Calculated properties

Crystal; Space group; Case; Theory; Remark; Result; experimental value
Sn2S3Se; Cm; As substituting for S (site 3 of 3), 5.56% As; HSE06; -; "calculated max. energy gap near EF 0.608 eV; calculated HOMO-LUMO gap 0.428 eV; total spin moment per cell 1 μB; largest on-site spin moment 0.276 μB"; -
PtS; P42/m; -; GW (G₀W₀@r²SCAN); -; "calculated max. energy gap near EF 0.983 eV; calculated HOMO-LUMO gap 0.983 eV"; PtS (tetragonal, B17, P42/mmc): band gap 0.64 eV (polycrystal, thermal gap, p-type)
ordered Cd₀.₇₅Hg₀.₂₅Te; P4̄m2, #115; Se substitutional on Te (next to 2 Cd and 2 Hg), 12.5% Se; PBEsol; -; "calculated max. energy gap near EF 0.204 eV; calculated HOMO-LUMO gap 0.204 eV"; Cd0.75Hg0.25Te (alloy, F-43m): optical gap 1.15 eV (film, electrodeposited as x = 0.72, annealed at 300 C with Hg loss, optical absorption)
cesium potassium indium chloride (CsK₂InCl₆); R3, #146; F substitutional on Cl (site 1 of 2), 1 in 18; DSH; -; "calculated max. energy gap near EF 7.783 eV; calculated HOMO-LUMO gap 7.783 eV"; -
orthorhombic magnesium silicon nitride; Pna2₁, #33; Se substitutional on Si, 1 in 8; HISS; -; "calculated max. energy gap near EF 3.904 eV; calculated HOMO-LUMO gap 3.904 eV"; undoped MgSiN2 (wurtzite-type superstructure, orthorhombic, Pna21): band gap 5.6 eV (powder, X-ray absorption and emission spectroscopy)
Li2NiO3; C2/m; -; RS-DDH; -; "calculated max. energy gap near EF 2.908 eV; calculated HOMO-LUMO gap 2.908 eV"; -
A-type yttrium(III) oxide; P3̄m1, #164; Gd substitutional on Y, 1 in 18; DD-r²SCANH; -; "calculated max. energy gap near EF 6.771 eV; calculated HOMO-LUMO gap 6.771 eV; total spin moment per cell 7 μB; largest on-site spin moment 6.936 μB"; undoped Y2O3 (cubic, Ia-3): band gap 5.6 eV
thallium aluminum iodide (TlAlI₄); P2₁/c, #14; neutral interstitial Cu, 24-atom cell; HSE06; -; "calculated max. energy gap near EF 2.292 eV; calculated HOMO-LUMO gap 0.707 eV; total spin moment per cell 1 μB; largest on-site spin moment 0.124 μB"; -
rock-salt barium monoxide; -; Si substitutional on O, 3.7% Si; DD-r²SCANH; doubtful: the cells may be in different spin or electronic states, so their differences needn't come from the stated change; "calculated max. energy gap near EF 2.093 eV; calculated HOMO-LUMO gap 2.093 eV"; undoped BaO (Fm-3m): band gap 3.9 eV
As₂SSe₂; R3̄m, #166; neutral interstitial Li, 35-atom cell; r²SCAN+D4; -; "calculated max. energy gap near EF 0.655 eV; calculated HOMO-LUMO gap 0.000 eV"; undoped As2SSe2 (amorphous): optical gap 1.94 eV
AlPS₂Se₂; P222, #16; -; LDA; -; "calculated max. energy gap near EF 1.300 eV; calculated HOMO-LUMO gap 1.300 eV"; -
HAlSO₅; C2/c, #15; Pb substitutional on Al, 1 in 4; SCAN; -; "calculated max. energy gap near EF 4.278 eV; calculated HOMO-LUMO gap 0.512 eV"; -
CdZn5SSe5; P3m1; -; HSE06; -; "calculated max. energy gap near EF 2.336 eV; calculated HOMO-LUMO gap 2.336 eV"; -
HfAt₄; P1̄, #2; -; HISS; -; "calculated max. energy gap near EF 2.734 eV; calculated HOMO-LUMO gap 2.734 eV"; -
ZrTeS₄; Pmn2₁, #31; P substitutional on S (site 1 of 4), 1 in 16; HSE06+D3(BJ); -; "calculated max. energy gap near EF 1.197 eV; calculated HOMO-LUMO gap 0.000 eV"; -
barium gallium oxide (BaGa₄O₇); Pmn2₁, #31; -; HSE06; -; "calculated max. energy gap near EF 4.638 eV; calculated HOMO-LUMO gap 4.638 eV"; -
Ag2TeS; Pc; neutral F interstitial, 32-atom cell; optB88-vdW; -; "calculated max. energy gap near EF 0.208 eV; calculated HOMO-LUMO gap 0.000 eV"; -
Li2AgBiCl6; R3; -; RS-DDH; -; "calculated max. energy gap near EF 5.059 eV; calculated HOMO-LUMO gap 5.059 eV"; -
TiSi₅C₆; R3, #146; neutral vacant C site (site 1 of 4), 48-atom cell; MN15; doubtful; calculated max. energy gap near EF 2.626 eV; -
ordered Mg₀.₂₅Hg₀.₁₂₅Zn₀.₆₂₅S; P3m1, #156; Br substitutional on S (site 3 of 8), 1 in 24; HSE06; -; "calculated max. energy gap near EF 1.377 eV; calculated HOMO-LUMO gap 0.000 eV"; -
AgBC4N4; P-43m; Mo substituting for Ag, 1 in 4; HSE06; -; "calculated max. energy gap near EF 2.171 eV; total spin moment per cell 1 μB; largest on-site spin moment 0.370 μB"; -
cubic Hf3N4; I-43d; -; PBE0; -; "calculated max. energy gap near EF 2.658 eV; calculated HOMO-LUMO gap 2.658 eV"; "band gap 1.8 eV (cubic Th3P4 type, nearly direct; spectroscopy combined with theory, soft X-ray spectroscopy)"
Cu2ZnSnS4; I-42m; Se substituting for Cu, 1 in 10; r²SCAN+D3(BJ)+SOC; -; "calculated max. energy gap near EF 0.367 eV; calculated HOMO-LUMO gap 0.000 eV"; -
LaSr₂SbO₆; P2₁/c, #14; -; MVS; -; "calculated max. energy gap near EF 4.862 eV; calculated HOMO-LUMO gap 4.862 eV"; -
wurtzite ZnO; P63mc; Rh substituting for Zn, 1 in 18; mBJ; -; "calculated max. energy gap near EF 2.095 eV; calculated HOMO-LUMO gap 2.095 eV"; undoped ZnO (wurtzite, P63mc): band gap 3.37 eV
Cs2LaBiSe4; P2/m; Zn substituting for Bi, 1 in 4; HSE06; doubtful: the k-mesh, or the interpolation on it, may be too coarse; "calculated max. energy gap near EF 2.579 eV; calculated HOMO-LUMO gap 0.000 eV"; -
Zr2TiSiO8; Cmm2; -; optB88-vdW; -; "calculated max. energy gap near EF 2.249 eV; calculated HOMO-LUMO gap 2.249 eV"; -
ordered W₀.₇₅Mo₀.₂₅Se₁.₂₅Te₀.₇₅; P1, #1; S substitutional on Te (next to 3 W), 1 in 12; HSE06; -; "calculated max. energy gap near EF 1.415 eV; calculated HOMO-LUMO gap 1.415 eV"; -
zinc-blende mercuric selenide; -; Ca substitutional on Hg, 1 in 16; PBE0; -; "calculated max. energy gap near EF 0.640 eV; calculated HOMO-LUMO gap 0.640 eV"; undoped HgSe (F-43m): band gap 0.0 eV (zero-gap material)
AgSe₂NbO₇; Cmcm, #63; -; HSE06+D3(BJ); -; "calculated max. energy gap near EF 3.081 eV; calculated HOMO-LUMO gap 3.081 eV"; band gap 3.12 eV (powder, 295 K, diffuse reflectance)
calcium titanate-type magnesium aluminum oxide; -; Ni substitutional on Al, 1 in 20; HSE06; -; "calculated max. energy gap near EF 2.713 eV; calculated HOMO-LUMO gap 2.713 eV; total spin moment per cell 1 μB; largest on-site spin moment 0.893 μB"; -
US₂O₉; P1̄, #2; N substitutional on O (site 2 of 9), 5.56% N; HSE06; doubtful; calculated max. energy gap near EF 2.841 eV; -